Q: What does SCAN give for vacancy-ordered double perovskite Cs2PtCl6 in Fm-3m (-0.5% uniaxial strain along [111])?
A: The theoretical min. direct gap is 2.414 eV.
As measured, unstrained Cs2PtCl6 (Fm-3m) has an optical gap of 2.16 eV (powder).

Task: estimate the GGA-PBEsol result for Si2 Sn1 in C2/m (-1% uniaxial strain parallel to [001]).
Answer: a-axis length 17.79 Å, unit cell dimension b 4.007 Å, c-axis lattice parameter 8.224 Å, calculated density 4.067 g cm⁻³, avg. NN distance rNN 2.431 Å and shortest center-to-vertex distance in the Sn coordination polyhedron 2.558 Å

Q: What does optB88-vdW give for C3 Ge3 Pb2 Si4 in P3m1 (pressurized to 1.5 GPa)?
A: The density of electronic states g(E) within roughly 0.4 eV on either side of the Fermi level is 0.194 states/eV per atom.

Task: estimate the GGA-PBEsol result for Co6 Mn1 in Cmcm (remark: doubtful).
Answer: density of electronic states g(E) within roughly 0.4 eV on either side of the Fermi level 1.406 states/eV per atom, degree of spin polarisation around EF -24.35 % and largest atomic spin magnetic moment 1.298 μ_B